DFT results

When lanthanum palladium manganese germanide (LaPdMnGe2) (I-4m2) (↑↑↓) is calculated with r2SCAN, the near-Fermi-level density of states (DOS, window half-width ≈ 0.4 eV) is 0.365 states/eV per atom, the spin polarization near the Fermi level is 1.24 % and the maximum site-projected spin moment is 3.901 μ_B.
We ran r2SCAN on Ga2Al4N3As3 (Cm) (-1% uniaxial strain parallel to [010]) and found that its average volume per atom is 15.9 A^3/atom.
We ran PBEsol on Mg2La2Sb2N (I4/mmm) and found that its C33 is 142.9 GPa, its C44 is 24.91 GPa, its ν_H is 0.248, its polycrystalline P-wave velocity is 4.486 km s⁻¹, its transverse wave speed c_T in a polycrystalline solid is 2.597 km s⁻¹ and its Debye temperature derived from elastic moduli is 300.0 K.
We ran HSE06+D3 on BPH5Br (Cmc21) and found that its average volume per atom is 14.6 A^3/atom.
We ran LDA (VWN) on UAsTe (I4/mmm) and found that its near-Fermi-level density of states (DOS, window half-width ≈ 0.2 eV) is 2.507 states/eV per atom, its spin polarization near the Fermi level is 82.36 % and its maximum site-projected spin moment is 1.797 μ_B. Experimentally, UAsTe (I4/mmm) has an ordered moment of 1.6 μB (UGeTe type, for U).
We ran HSE06 on Ba3ZnTaNbO9 (P3m1) (on the lattice of Sr3ZnTaNbO9) and found that its calculated band gap E_g is 4.75 eV.
When lanthanum tantalate (LaTaO4) (I41/amd) is calculated with PBEsol, the incompressibility is 118 GPa.
When MgZn6S7 (R3m) is calculated with PET-OMat-S (machine-learned potential), the ΔH_f is -0.90 eV per atom.
We ran PBEsol on mercury telluride (HgTe) (P63/mmc) (remark: doubtful) and found that its k at 589 nm is 1.690.
When intermetallic Y3Ru2Au (P4/mmm) is calculated with r2SCAN, the near-Fermi-level density of states (DOS, window half-width ≈ 0.2 eV) is 0.479 states/eV per atom.
We ran r2SCAN+rVV10 on Nb2Br7Cl (Cm) and found that its mean bond length between the Nb site and its 7 nearest neighbours is 2.626 Å.
We ran HLE17 on intermetallic Ag3Cu5 (P2/m) (ε_biax = +3% in the (001) plane) (remark: doubtful: the k-mesh, or the interpolation on it, may be too coarse) and found that its near-Fermi-level density of states (DOS, window half-width ≈ 0.2 eV) is 0.266 states/eV per atom.
When intermetallic IrNi5CuAg (Immm) is calculated with PBEsol, the density is 11.59 g/cm³, the ⟨d_NN⟩ is 2.541 Å, the unit-cell parameter a is 5.082 Å, the b is 5.222 Å, the unit-cell parameter c is 7.099 Å and the mean bond length between the Ag site and its 12 nearest neighbours is 2.554 Å.
When H2MnO2 (C2/m) (-2% biaxial strain in the (001) plane) is calculated with rev-vdW-DF2, the average volume per atom is 8.6 A^3/atom. Experiment gives unstrained H2MnO2 (P-3m1) a volume of 8.20 Å³/atom (300 K, diffraction).
We ran r2SCAN on rubidium hexachlorostannate (Rb2SnCl6) (Fm-3m) (lattice fixed to that of K2SnCl6) (remark: doubtful) and found that its harmonic mean of the directional hole effective masses is 1.457 m₀.
We ran PET-OMat-S (machine-learned potential) on intermetallic RhCu2Al4 (Cmmm) (ε_biax = -2% in the (001) plane) and found that its E_strained − E_unstrained is 10.40 meV atom⁻¹ and its avg. in-plane stress (+ = tension) is -5.952 GPa.
When intermetallic TaAlRu (Pmma) is calculated with PBEsol (remark: without LO-TO splitting), the maximum zone-center phonon frequency (no LO-TO splitting) is 339 cm^-1.
When platinum iridium germanide (PtIr2Ge4) (R-3m) is calculated with r2SCAN, the density is 12.22 g/cm³, the ⟨d_NN⟩ is 2.516 Å, the unit-cell parameter a is 3.891 Å, the unit-cell parameter c is 27.06 Å and the mean bond length between the Ir site and its 8 nearest neighbours is 2.581 Å.
We ran SCAN+rVV10 on BaTeF6 (C2/m) and found that its calculated band gap E_g is 4.72 eV.
We ran HSE06@PBE on InAlPAs (Pmm2) (+1.5% uniaxial strain parallel to [001]) and found that its calculated direct band gap is 1.754 eV.
We ran HSE06 on WZn7 (Fm-3m) and found that its ΔH_f is 0.09 eV per atom.
We ran RPA@r2SCAN on titanium bismuth oxide (TiBiO3) (Pm-3m) and found that its ΔH_f is -2.08 eV per atom.
We ran PBEsol on manganese(III) sulfide (Mn2S3) (R-3c) (pressurized to 4.5 GPa) and found that its near-Fermi-level density of states (DOS, window half-width ≈ 0.2 eV) is 0.614 states/eV per atom and its maximum site-projected spin moment is 1.841 μ_B.
We ran rVV10 on C6H10Cl4N4Pd (P-1) (remark: without LO-TO splitting) and found that its maximum zone-center phonon frequency (no LO-TO splitting) is 3209 cm^-1.